1. SnGe3Te4 (R3m): DFT-r2SCAN volume 29.6 A^3/atom
2. ordered Cs1.5Rb0.5Te (P-4m2): DFT-HSE06 volume 58.1 A^3/atom
3. CdCaK2Sb2 (P-4m2): PET-MAD-S 1.6 (machine-learned potential) volume 34.7 A^3/atom
4. ordered Ge0.75Si0.25 (R3m): DFT (LDA) volume 21.9 A^3/atom
5. ordered PbHf0.5Zr0.5O3 (P1), at 3 GPa: DFT-PBEsol volume 13.9 A^3/atom
6. TiIrGe (P-6m2): DFT-PBEsol volume 14.7 A^3/atom
7. Sb4O2S2TeSe (Cm): r2SCAN+D3(BJ) volume 23.9 A^3/atom
8. ordered Au2Sn0.5Si0.5S3 (Cm): DFT-PBEsol volume 24.5 A^3/atom
9. AlIn2ScO6 (C2/m): MACE-MPA-0+D3(BJ) (machine-learned potential) volume 11.2 A^3/atom
10. TiSi3C4 (Amm2), +1% biaxial strain in the (001) plane: mBEEF volume 11.1 A^3/atom
11. FeLaSi3 (I4mm): DFT-PBEsol volume 16.6 A^3/atom
12. zincblende MgSe, (111) plane strained biaxially by +0.75%: PBEsol+D3 volume 26.2 A^3/atom
13. Zn2Ni2NbTi (P-3m1), at 5 GPa: DFT-r2SCAN volume 13.0 A^3/atom
14. ZrHf2SeS5 (Cm): PET-MAD-S 1.6 (machine-learned potential) volume 23.2 A^3/atom
15. SnCu2Pd2 (I4mm): DFT-HSE06 volume 15.1 A^3/atom
16. PbSrSb2O4Cl2 (Amm2): MACE-MPA-0+D3(BJ) (machine-learned potential) volume 18.9 A^3/atom
17. zinc-blende MgS: DFT-r2SCAN volume 22.7 A^3/atom [lab value: MgS (Fm-3m): volume = 17.61 Å³/atom (diffraction)]
18. CoIr2Ba (R3m): MACE-MPA-0 (machine-learned potential) volume 23.1 A^3/atom
19. NbZr (P4/nmm): vdW-DF-cx volume 19.9 A^3/atom
20. Ta2PtGa3 (R-3m): DFT-HSE06 volume 15.5 A^3/atom
21. BaSrAg2Ga6 (Amm2): DFT-PBEsol volume 21.5 A^3/atom
22. Mg4ZnCdO6 (C2/m): DFT (LDA) volume 9.9 A^3/atom
23. Mo2WO8 (P-3m1), (0001) plane strained biaxially by +1.5%: rVV10 volume 15.5 A^3/atom
24. ordered CdI1.5Cl1.5 (C2): DFT-HSE06 volume 48.3 A^3/atom
25. CuAu2SbSe4 (I-42m): DFT-HSE06 volume 25.6 A^3/atom
26. RuNbP (F-43m): DFT (LDA) volume 15.8 A^3/atom
27. Mg3PI3 (Pm): DFT-PBEsol volume 33.8 A^3/atom
28. NaInH4 (Cmcm): DFT-PBEsol volume 14.5 A^3/atom
29. HfPbO3 (R-3): DFT-r2SCAN volume 17.4 A^3/atom [lab value: HfPbO3 (Pbam): volume = 13.97 Å³/atom (diffraction)]
30. ordered RaBa1.5Sr0.5Se3 (Cm): DFT-PBEsol (remark: doubtful: it relaxed to a cell whose proportions differ from the given one's by over 8%) volume 35.3 A^3/atom
31. ordered BaZnSi0.5Sn0.5 (P-6m2): DFT-PBEsol volume 28.3 A^3/atom
32. NbMoCu (P4/nmm): DFT-PBEsol volume 14.9 A^3/atom